Simulation summary

Formula; Symmetry; Case; Method; Remark; Result; observed
Nb6C3N2; C2/m; -; vdW-DF2; -; formation energy -0.74 eV per atom; -
Tl3CO3F; P63/m; -; DFT (PBEsol); -; CBM effective mass 0.82 mₑ; -
Ca3At2I4; P-1; -; r2SCAN+D3(BJ); -; "hole conductivity effective mass (directional harmonic mean) 0.696 mₑ; maximum zone-centre phonon frequency ω_max of the modelled cell 204.5 cm-1; excess enthalpy over a mechanical mixture of P-3m1 CaAt2 and P-3m1 CaI2 0.923 meV atom⁻¹"; -
Mg2Sn2GeO8; C2; -; DFT (PBEsol); without LO-TO splitting; highest optical phonon frequency at Γ 678 cm-1; -
Mg3Pb4S7; R-3m; uniaxial strain ∥ [0001]: +2.25%; DFT (r2SCAN); -; strain averaged over the two transverse directions -0.714 %; -
NaAgF6; R-3m; at 1.5 GPa; DFT (r2SCAN); without LO-TO splitting; highest optical phonon frequency at Γ 633 cm-1; -
Zn2GeO4; I-42m; -; GAM; -; calculated direct gap Eg,dir 2.561 eV; Zn2GeO4 (R-3): band gap = 4.68 eV
CaBi; P6_3/mmc; -; BEEF-vdW; -; density of electronic states g(E) within roughly 0.4 eV on either side of the Fermi level 0.388 states/eV per atom; -
Zr8AgAuIn2; C2/m; +3% equibiaxial strain in (001); HISS+SOC; -; "density of electronic states g(E) within roughly 0.4 eV on either side of the Fermi level 0.750 states/eV per atom; half-trace of the in-plane stress tensor (compression negative) -2.420 GPa"; -
WNi; Pmma; -; hybrid DFT (HSE06); -; "density of electronic states g(E) within roughly 0.2 eV on either side of the Fermi level 0.544 states/eV per atom; average Fermi velocity 4.709 10⁵ m/s"; -
TaGeSi; C2/m; -; HISS; -; calculated bandgap energy 0.00 eV; TaGeSi (phase not stated): band gap = 0 eV (metallic, no gap)
LiO; P4_2/mnm; at p = 3 GPa; DFT-LDA; without LO-TO splitting; highest optical phonon frequency at Γ 909 cm-1; LiO (P63/mmc) at ambient pressure: highest zone-centre phonon = 788 cm⁻¹ (powder, Raman)
Lu6NbO12; R-3; -; MACE-MPA-0 (machine-learned potential); -; lowest optical phonon frequency at Γ (imaginary shown as negative) 76.83 cm-1; -
LiAgO2; C2/c; -; hybrid DFT (HSE06); -; calculated bandgap energy 2.57 eV; -
NbVO5; Ama2; +1.2% biaxial strain in the (001) plane; MACE-MPA-0 (machine-learned potential); -; volume 21.3 Å³ per atom; -
SrFe2Sb2; P-3m1; at the lattice parameters of SrMn2Sb2; PBEsol+SOC; -; "density of electronic states g(E) within roughly 0.2 eV on either side of the Fermi level 0.787 states/eV per atom; maximum local spin moment 2.566 μB; maximum on-site orbital magnetic moment (absolute value) 0.106 μB"; -
W2AlRh; Pmm2; -; hybrid DFT (HSE06); -; lowest optical phonon frequency at Γ (imaginary shown as negative) -75.04 cm-1; -
ZnPb3S2Se2; Pmm2; -; vdW-DF2; -; formation energy -0.61 eV per atom; -
Mo6PtRh; Pm-3; -; DFT (PBEsol); without LO-TO splitting; highest optical phonon frequency at Γ 275 cm-1; -
AgRhS2; R-3m; -; SevenNet-l3i5 (machine-learned potential); -; "elastic modulus C44 2.66 GPa; VRH Poisson's ratio 0.432"; -
Al2In2NP2As; Pm; -; MACE-MPA-0 (machine-learned potential); -; volume 21.0 Å³ per atom; -
SbTe2Se3; Pm; -; r2SCAN+SOC; -; formation energy -0.03 eV per atom; -
Sc2AsSe; R-3m; -; DFT (PBEsol); -; "lowest optical phonon frequency at Γ (imaginary shown as negative) 161.6 cm-1; ab-plane electron-phonon resistivity at 300 K 17.32 uOhm cm; ρph(300 K) along c 20.13 uOhm cm; dimensionless electron–phonon coupling λel-ph 0.287; conduction-electron mean free path at 300 K 8.114 nm"; -
pyrite-type PbO2; -; +1.5% [110]/[001] shear strain; PET-MAD-S 1.6+D3(BJ) (machine-learned potential); -; "elastic strain energy 0.656 meV atom⁻¹; τ 1.109 GPa"; -
ZnInF6; R-3; +3.6% [0001]/[1-100] shear strain; hybrid DFT (HSE06); -; calculated bandgap energy 0.00 eV; -
MgHfPd2; Fm-3m; -; PET-OMAD-S (machine-learned potential); -; "longitudinal wave speed cL in a polycrystal 4.281 km s⁻¹; S-wave velocity of the polycrystalline material 2.043 km s⁻¹; Debye temperature ΘD from the average sound velocity 267.6 K"; -
BaLaCu2Sb2; P-3m1; -; rSCAN; -; density of electronic states g(E) within roughly 0.2 eV on either side of the Fermi level 0.507 states/eV per atom; -
LaCoAl4Ge2; R-3m; -; optPBE-vdW; -; volume 19.8 Å³ per atom; -
SnGe3C2; Cm; -; DFT (r2SCAN); -; calculated bandgap energy 0.00 eV; -
BaCdBiF; P4/nmm; -; DFT (PBEsol); -; lowest optical phonon frequency at Γ (imaginary shown as negative) 16.14 cm-1; -
La4Ru4Si3Ge; I4mm; at p = 1.5 GPa; hybrid DFT (HSE06); without LO-TO splitting; highest optical phonon frequency at Γ 364 cm-1; -
Ti3C2; P-3m1; -; DFT (PBEsol); -; "ab-plane electron-phonon resistivity at 300 K 25.59 uOhm cm; ρph(300 K) along c 66.81 uOhm cm; dimensionless electron–phonon coupling λel-ph 0.327; conduction-electron mean free path at 300 K 6.162 nm"; -